DFT results

At the HSE06 hybrid DFT level, orthorhombic Cd3MnTe4 (space group #25) shows a calculated band-gap energy of 2.01 eV. At the HSE06 hybrid DFT level, HfVO4 (space group C2/m) shows a calculated band-gap energy of 3.19 eV. According to HSE06 hybrid DFT, orthorhombic Sc2TeSe2 (space group #71) has a calculated band-gap energy of 1.43 eV. At the r2SCAN+U level, orthorhombic SnVO4 (space group #65) shows a calculated band-gap energy of 1.16 eV. At the HSE06 hybrid DFT level, Li3BN2 (space group I41/amd) shows a calculated band-gap energy of 4.51 eV. At the HSE06 hybrid DFT level, rock-salt BaS (space group Fm-3m) shows a calculated band-gap energy of 3.14 eV. Experiment gives it a band gap of 4.0 eV. According to r2SCAN+rVV10, orthorhombic Ge3Se4 (space group #23) has a calculated band-gap energy of 0.25 eV. At the r2SCAN meta-GGA level, tetragonal AgZn2AlTe4 (space group #82) shows a calculated band-gap energy of 1.44 eV. According to r2SCAN+rVV10, monoclinic Ge3Se2S (space group #12) has a calculated band-gap energy of 0.00 eV. At the HSE06 hybrid DFT level, orthorhombic NbVO4 (space group #60) shows a calculated band-gap energy of 1.88 eV. According to r2SCAN meta-GGA, Ti2NbTl (space group Cmcm) has a calculated band-gap energy of 0.00 eV. According to HSE06 hybrid DFT, delafossite AgScO2 has a calculated band-gap energy of 3.53 eV. Measurements on AgScO2 (R-3m) find an optical gap of 3.8 eV (powder, diffuse reflectance). According to HSE06 hybrid DFT, hexagonal ScAlCO (space group #186) has a calculated band-gap energy of 2.17 eV. At the GW (G0W0@r2SCAN) level, monoclinic Ca4HgO5 (space group #12) shows a calculated band-gap energy of 3.29 eV. According to HSE06 hybrid DFT, trigonal YCrTeO6 (space group #163) has a calculated band-gap energy of 4.48 eV. At the GW (G0W0@HSE06) level, MgHgSe2 (space group Pmn21) shows a calculated band-gap energy of 1.76 eV.